First-principles data

crystal & space group & experiment & method & remark & result \\
\hline
K$_3$LiSb$_4$O$_{12}$ & #146 & - & r²SCAN & - & E$_{form}$ -1.78 eV per atom \\
Ba$_3$(AsO$_4$)$_2$ & #166 & formation enthalpy -3421 kJ/mol (298 K) & r²SCAN & - & E$_{form}$ -2.52 eV per atom \\
AgHg$_2$InS$_4$ & #8 & - & r²SCAN & - & calculated density 6.15 g/cm³; formation energy with respect to competing phases 36 meV per atom; cohesive energy 2.62 eV per atom \\
CaBe$_2$GeSi & #129 & - & PBE & - & compression modulus 78 GPa \\
LiSc$_2$Ag & #225 & - & PBE & - & calculated density 4.20 g/cm³; formation energy with respect to competing phases 62 meV per atom; cohesive energy 3.19 eV per atom; N(E$_F$) 0.79 per eV per atom \\
K$_2$CoMnF$_6$ & #123 & - & r²SCAN+U & - & calculated density 3.61 g/cm³; formation energy with respect to competing phases 2 meV per atom \\
PtAl$_2$ & #140 & PtAl2 (Fm-3m): volume 17.20 Å³/atom (diffraction) & r²SCAN & - & mean atomic volume 16.0 Å^3/atom \\
CsYb$_2$Br$_5$ & #140 & - & r²SCAN+rVV10 & - & calculated density 5.87 g/cm³; formation energy with respect to competing phases 23 meV per atom; cohesive energy 3.74 eV per atom \\
LiNiF$_4$ & #109 & - & r²SCAN & - & mean atomic volume 10.1 Å^3/atom \\
CsPdF3 & P63/mmc & - & r²SCAN & the magnetic order is undecided & net magnetization 0.00 μB per atom \\
BaSc$_2$F$_8$ & #65 & - & HSE06 & - & calculated min. direct gap 8.55 eV \\
BaMg$_2$Bi$_2$ & #164 & - & HSE06 & - & calculated min. direct gap 1.07 eV \\
LaYAl$_2$ & #11 & - & r²SCAN & - & calculated density 4.24 g/cm³; formation energy with respect to competing phases 58 meV per atom; cohesive energy 4.22 eV per atom; N(E$_F$) 0.74 per eV per atom \\
CsRhP & #129 & - & PBE & - & calculated density 4.56 g/cm³; cohesive energy 3.95 eV per atom; N(E$_F$) 0.66 per eV per atom \\
α-CsSb & P212121 & band gap 0.8 eV & HSE06 & - & calculated energy gap 1.09 eV \\
Rb$_2$TlLuF$_6$ & #14 & - & HSE06 & - & E$_{form}$ -3.19 eV per atom \\